Simulation summary

| crystal | space group | case | experimental value | method | cell volume per atom [Å³/atom] |
|---|---|---|---|---|---|
| Ge₂SbGaS₅ | P3m1, trigonal | - | - | rev-vdW-DF2 | 20.8 |
| ZrSnGeSi₃N₈ | R3m, rhombohedral | -1.2% [0001] uniaxial strain | - | PET-OMAD-S (machine-learned potential) | 10.2 |
| manganese iron gallium arsenide (MnFeGaAs) | P2₁, monoclinic | under biaxial strain of +2.25% in the (010) plane | - | PET-OMat-S (machine-learned potential) | 13.7 |
| Sn3Si2GeO12 | P1 | - | - | SevenNet-0 (machine-learned potential) | 16.1 |
| M'-yttrium orthotantalate | P2/c, monoclinic | +0.8% [100] uniaxial strain | unstrained YTaO4 (P2/c): volume = 12.22 Å³/atom (diffraction) | PBE | 12.6 |
| SnSi3CGe3 | Pmm2 | -3.6% biaxial strain in the (001) plane | - | r2SCAN | 18.5 |
| InGa4As5 | R3m | - | - | PBEsol | 24.4 |
| Sn₂GeS₃ | P3̄m1, trigonal | - | - | LDA | 21.4 |
| zirconium niobium vanadium nitride (ZrNb₂V₃N₆) | P3m1, trigonal | - | - | PET-OMAD-S (machine-learned potential) | 9.6 |
| Cs₃Rb₃O₂Br₂ | Fmmm, orthorhombic | under biaxial strain of +1.5% in the (001) plane | - | PBE | 38.7 |
| ordered Mo₀.₅W₀.₅O₃ | P4mm, tetragonal | under biaxial strain of +2.25% in the (001) plane | - | PBEsol | 14.3 |
| Sr2ScS3F | I4mm | - | - | SevenNet-0 (machine-learned potential) | 24.6 |
| BaCu₃Ga₄ intermetallic | P4/mmm, tetragonal | under biaxial strain of +1.5% in the (001) plane | - | PBE | 19.7 |
| anti-CdI2-type ditantalum carbide | - | under biaxial strain of +2% in the (0001) plane | unstrained Ta2C (P-3m1): volume = 13.77 Å³/atom (293 K, diffraction) | PBE | 14.4 |
| gold monoiodide | P6₃mc, hexagonal | - | AuI (P42/ncm): volume = 32.48 Å³/atom (diffraction) | r2SCAN | 34.4 |
| hafnium zirconium niobium oxide (HfZr₂Nb₂O₁₀) | R3̄m, rhombohedral | under biaxial strain of +1% in the (0001) plane | - | PBE | 10.9 |
| Cd₃SSeTe | P3m1, trigonal | - | - | r2SCAN | 29.5 |
| HfTiSi2 | Pmmm | - | - | PBEsol | 15.6 |
| HfZrTi2Si8 | Cm | at 6 GPa | - | PET-MAD-S 1.6 (machine-learned potential) | 14.6 |
| SiGe7 | P3m1 | - | - | PBEsol | 22.5 |
| potassium lithium bismuth oxide (KLi₆BiO₆) | R3̄m, rhombohedral | +1.5% [11̄00] uniaxial strain | unstrained KLi6BiO6 (R-3m): volume = 10.65 Å³/atom (293 K, diffraction) | PBE | 11.1 |
| Mg₅Zn₃SSe₇ | R3m, rhombohedral | - | - | PET-OMat-S (machine-learned potential) | 25.2 |
| lanthanum aluminum sulfide (LaAlS₃) | I4̄m2, tetragonal | - | - | PBE | 26.3 |
| cesium cadmium nickel fluoride (Cs₄CdNi₃F₁₂) | R3̄m, rhombohedral | under biaxial strain of +1.2% in the (0001) plane | unstrained Cs4CdNi3F12 (R-3m): volume = 16.70 Å³/atom (diffraction) | PET-OMat-S+D3(BJ) (machine-learned potential) | 17.3 |